Simulation summary

β-BeO, [100] axis strained uniaxially by -1% by DFT (PBEsol) → volume 7 Å³ per atom [observed: unstrained BeO (P42/mnm): volume 6.97 Å³/atom (diffraction)]
orthorhombic Cu1 La1 O3 in Ama2, #40 by HSE06 hybrid DFT → computed smallest direct gap 2.595 eV
trigonal Al2 Mn7 in P-3m1, #164 by DFT (PBEsol) (remark: doubtful) → volume 11 Å³ per atom
tetragonal Al3 Cu2 Pd1 in P4/mmm, #123 by EAM (force field) (remark: doubtful: it relaxed to a cell whose proportions differ from the given one's by over 8%; without LO-TO splitting) → top optical phonon 284 cm⁻¹
tetragonal As1 Bi1 Ca2 O1 Sr2 in I4mm, #107 by SevenNet-0+D3(BJ) (machine-learned potential) → bulk modulus 44 GPa
monoclinic Ba5 Hg1 in C2/m, #12 by r2SCAN meta-GGA → mean distance from the Hg site to its 8 nearest neighbours 3.588 Å
orthorhombic Ba1 Mo2 O11 Se2 in Cmc21, #36, biaxial ε_∥ = +0.75%, (010) plane by DFT (PBEsol) → mean electron mass 2.07 electron masses
SrGe2P2 in R-3m by rev-vdW-DF2 → lattice constant a 3.903 Å, lattice constant c 25.31 Å, density 4.399 g/cm³, mean distance to the nearest neighbour 2.636 Å
trigonal Cl6 Ir1 Li1 Rb1 in P-31c, #163 by r2SCAN meta-GGA → energy of formation -1.3 eV per atom
rhombohedral Ag1 Co1 in R-3m, #166, 4 GPa by PBEsol+DMFT → largest lasting moment of a d shell in the paramagnet 1.397 μB, largest instantaneous moment of a d shell 1.784 μB, mass enhancement of the quasiparticles 4.973
tetragonal Ta4 W1 in I4/m, #87 by HSE06 hybrid DFT → volume 18 Å³ per atom
cubic As1 Ca1 in Fm-3m, #225 by r2SCAN meta-GGA → volume 27 Å³ per atom [observed: As1 Ca1 (P-62m): volume 26.39 Å³/atom (diffraction)]
orthorhombic Cd1 Ga3 in Cmmm, #65, uniaxially strained by +2% along [010], zero transverse strain by BEEF-vdW (remark: doubtful) → mean Fermi velocity 10.80 10⁵ m/s, energy relative to the unstrained cell 1.167 meV/atom
trigonal Ba1 O8 Se2 Sr1 in P-3m1, #164 by r2SCAN meta-GGA → shear modulus (Hill average) 17.14 GPa, Young's modulus (Hill average) 46.03 GPa, elastic constant C11 74.97 GPa, elastic constant C12 41.12 GPa, elastic constant C13 33.58 GPa
tetragonal Ge1 Mn1 Sn1 in I4mm, #107, udud magnetic order by DFT-LDA → largest spin moment on one atom 1.494 μB
orthorhombic Fe2 Ge8 Mn1 Ni1 in Immm, #71 by DFT (PBEsol) → net moment 0.1 μB per atom
β-Ga2Se3 in Cc, +1% uniaxial strain along [010], other dimensions held by M05-2X → computed band gap 4.7 eV [observed: unstrained Ga2Se3 (β, Cc): band gap 1.98 eV (300 K, indirect, optical absorption)]
monoclinic Co4 Fe1 Ni8 in C2/m, #12, 8 GPa by HSE12 → net moment 1.3 μB per atom
tetragonal F1 H4 In1 Na2 O4 in P4/nmm, #129 by DFT (PBEsol) → mean electron mass 0.53 electron masses
monoclinic Au2 Cd1 Ge1 S3 Se1 in Cm, #8 by r2SCAN meta-GGA → computed smallest direct gap 0.836 eV
Ba2RuZnO6 in Fm-3m by SevenNet-0 (machine-learned potential) (remark: not the ground state; without LO-TO splitting) → top optical phonon 667 cm⁻¹
α-Fe, (110) in-plane biaxial strain of +3%, no out-of-plane cell relaxation by DFT-LDA → computed band gap 0.0 eV [observed: unstrained Fe (Im-3m): band gap 0 eV (a metal, no gap)]
tetragonal Ge1 Hf1 O6 Zr1 in I4mm, #107 by MACE-MPA-0 (machine-learned potential) → energy of formation -2.7 eV per atom
rhombohedral Ag3 Al3 Ni1 in R3m, #160 by PET-OMat-S (machine-learned potential) → lowest optical phonon at the zone centre (negative if imaginary) 36.89 cm⁻¹
monoclinic Al2 As4 Ba2 Sr1 in C2/m, #12 by sX-LDA → computed band gap 0.3 eV
monoclinic Al5 As2 B1 N1 P3 in Pm, #6, biaxial ε_∥ = +2%, (100) plane by r2SCAN meta-GGA → computed band gap 0.4 eV
Pd2Si3Ge in Pn-3m by DFT (PBEsol) → energy of formation -0.3 eV per atom
NbAg in P4/nmm by DFT-LDA → density of states within about 0.2 eV of the Fermi level 0.821 states/eV per atom, mean Fermi velocity 3.891 10⁵ m/s
rhombohedral Ag2 O1 in R-3m, #166, biaxial ε_∥ = +2.4%, (0001) plane by r2SCAN meta-GGA → strain normal to the (0001) plane -2.729 %
hexagonal Al1 Ru3 Sn1 Y1 in P63/mmc, #194, (0001) in-plane biaxial strain of +3.6%, no out-of-plane cell relaxation by r2SCAN meta-GGA → density of states within about 0.4 eV of the Fermi level 1.095 states/eV per atom, energy relative to the unstrained cell 45.40 meV/atom, mean in-plane stress, positive in tension 10.18 GPa
MgZn2O3 in P-3m1, +1.6% biaxial strain in the (0001) plane, other dimensions held by HSE06 hybrid DFT → computed band gap 3.2 eV [observed: MgZn2O3 (alloy, P63mc): band gap 3.99 eV (film, optical transmission)]
orthorhombic Cd1 Ga1 Mg1 Ti1 in Pmmm, #47, biaxial ε_∥ = -0.5%, (010) plane by LAK → density of states within about 0.2 eV of the Fermi level 0.438 states/eV per atom, mean Fermi velocity 4.603 10⁵ m/s